First-principles data

MACE-MPA-0 (machine-learned potential) run on NbWTe4 (Pmn21) (remark: doubtful: it includes the strain energy of another functional's geometry) finished: energy of formation = -0.27 eV per atom
revPBE run on MgBr2, free-standing 2D crystal finished: calculated band gap = 5.19 eV
HSE06@PBE run on WSeS (P-3m1), free-standing 2D crystal, 1-layer-thick film (remark: doubtful) finished: electron affinity = 2.90 eV
PBE run on Ru2Ni (P-3m1) finished: density of states within about 0.2 eV of the Fermi level = 1.393 states/eV per atom, mean Fermi velocity = 3.647 10⁵ m/s
PBE run on ordered Hf0.2Zr0.8O2 (I4/m), neutral O vacancy (next to 4 Zr), pure-element reservoirs, 45-atom supercell finished: defect formation energy = 5.69 eV
PBEsol run on GdY5 (Amm2) finished: density of states within about 0.4 eV of the Fermi level = 1.736 states/eV per atom, spin polarisation near the Fermi level = -7.26 %, largest spin moment on one atom = 7.251 μB
PBE+D3 run on InAlO3 (R3c), (11-20) surface, 10.3 Å film finished: electron affinity = 4.70 eV
HSE06 run on HfWO5 (Pm) finished: calculated band gap = 1.98 eV
PET-MAD-S 1.6 (machine-learned potential) run on baddeleyite-type HfO2, (010) slab, d_slab = 5.2 Å finished: surface energy = 2.77 J/m²
PET-OMAD-S (machine-learned potential) run on SnSi2Ge3 (P3m1) finished: energy of formation = 0.07 eV per atom
revTPSS run on Ti (Fm-3m), neutral N interstitial, pure-element reservoirs, 27-atom supercell (remark: doubtful: it includes the strain energy of another functional's geometry) finished: defect formation energy = -3.95 eV
PBE run on Cs2SnBrCl2I3 (Cm) finished: density = 3.903 g/cm³, mean distance to the nearest neighbour = 2.985 Å, lattice constant a = 11.62 Å, lattice constant b = 11.46 Å, lattice constant c = 8.216 Å, β of the conventional cell = 134.6 °
WC run on Sr2SbCl (P3m1) finished: calculated widest gap near the Fermi level = 1.609 eV, calculated gap between filled and empty levels = 1.609 eV
PBEsol run on In4Al2As3Sb3 (P1), neutral Sb-on-In antisite defect (site 4 of 4), pure-element reservoirs, 24-atom supercell (remark: doubtful) finished: defect formation energy = 1.15 eV
PBE run on ZrO2 (Pca21), (100) surface, 13.1 Å film (remark: doubtful: it includes the strain energy of another functional's geometry) finished: surface energy = 1.14 J/m² [lab value: ZrO2 (monoclinic, P21/c): mean surface energy = 2.9 J/m² (surface enthalpy, hydrated surface, averaged over facets, calorimetry on nanoparticles)]
r2SCAN run on ordered TiTa0.5Nb0.5Ru2 (R-3m), substitutional Zr on the Nb site, substitution level 1/4 finished: substitution energy = -0.93 eV
PBEsol run on γ-Ge3N4 (Fd-3m), neutral Li interstitial, N-rich limit, 28-atom supercell finished: defect formation energy = 2.35 eV
PBE run on Li2TaNbO6 (R3) finished: volume = 10.8 Å³ per atom
LDA run on InGaZnO4 (R3m), substitutional Pb on the Ga site, substitution level 1/4 finished: calculated widest gap near the Fermi level = 0.535 eV, calculated gap between filled and empty levels = 0.000 eV [lab value: undoped InGaZnO4 (R-3m): band gap = 3.27 eV (powder, optical gap)]
PBEsol run on monoclinic WP2, (100) slab, d_slab = 7.4 Å finished: surface energy = 1.81 J/m²
HSE06 run on rock-salt ScN (Fm-3m), (001) slab, d_slab = 13.5 Å (remark: doubtful: differences from other cells or methods may come from unequal k-meshes, smearings or other settings) finished: calculated smallest direct gap = 0.944 eV [lab value: bulk ScN (rock-salt, Fm-3m): smallest direct gap = 2.1 eV]
GFN1-xTB (tight binding) run on ordered Si0.5Ge0.5 (P3m1), substitutional Sn on the Ge site (site 2 of 6), substitution level 1/18 finished: calculated widest gap near the Fermi level = 0.250 eV, calculated gap between filled and empty levels = 0.250 eV [lab value: Si0.5Ge0.5 (alloy, amorphous): optical gap = 1.43 eV (film, hydrogenated a-Si,Ge:H, about 50 at.% Ge, magnetron sputtered, Tauc plot)]
HSE06@PBE run on ordered LiGa0.5Al0.5O2 (C2/m) finished: calculated band gap = 6.23 eV
PBEsol run on Hf6Al2CN (C2/m), (110) slab, d_slab = 6.3 Å finished: work function = 3.48 eV
PBEsol run on ordered Sc0.75In0.25N (P4/mmm), substitutional Cd on the In site, substitution level 1/4 finished: calculated gap between filled and empty levels = 0.000 eV
PBEsol run on CuBiOTe (P4/nmm), (100) slab, d_slab = 6.0 Å (remark: doubtful) finished: work function = 3.64 eV
LDA run on InGa2SbAs2 (P3m1), substitutional Zn on the Ga site (next to 1 As and 3 Sb), substitution level 1/8 finished: density of states within about 0.4 eV of the Fermi level = 0.116 states/eV per atom
LDA run on CaPd2Ge2 (I4/mmm), (100) slab, d_slab = 8.5 Å finished: density of states within about 0.2 eV of the Fermi level = 0.547 states/eV per atom
rev-vdW-DF2 run on rock-salt BaO (Fm-3m), (001) surface, 11.2 Å film (remark: doubtful: it includes the strain energy of another functional's geometry) finished: surface energy = 0.46 J/m²
PBE run on HfTaSi2 (R-3m) finished: density of states within about 0.4 eV of the Fermi level = 0.476 states/eV per atom
optB88-vdW run on SnGe (F-43m), (110) surface, 4.4 Å film, hydrogen-capped finished: electron affinity = 3.70 eV
PBE run on PdIrGe (Pm) (remark: doubtful: it includes the strain energy of another functional's geometry) finished: energy of formation = -0.21 eV per atom